Simulation summary

cubic Na3SI in Pm-3m, optimized from Pm-3m input geometry / PET-OMat-S (machine-learned potential) / volume 30.2 Å³ per atom
Li3In2Bi2 in C2/m / PET-MAD-S 1.6 (machine-learned potential) / volume 24.1 Å³ per atom
orthorhombic Cs2Pb2Br5I in Cmmm, +0.8% equibiaxial strain in (010) / PET-OMat-S (machine-learned potential) / volume 45.5 Å³ per atom
trigonal ordered ZnSe0.5Te0.5 in P3m1 / DFT (PBE) / volume 27.5 Å³ per atom
4H-SiC in P63mc / DFT-LDA / volume 10.2 Å³ per atom; vs expt.: SiC (R3m): volume 10.36 Å³/atom (diffraction)
rhombohedral RbBe2BO3F2 in R32 / DFT (PBE) / volume 13.2 Å³ per atom; vs expt.: volume 12.53 Å³/atom (293 K, diffraction)
hexagonal La2Ni2I in P-6m2 / MACE-MPA-0 (machine-learned potential) / volume 26.7 Å³ per atom
trigonal TaPtS2Se2 in P-3m1, -1% equibiaxial strain in (0001) / PBE+D3(BJ) / volume 19.5 Å³ per atom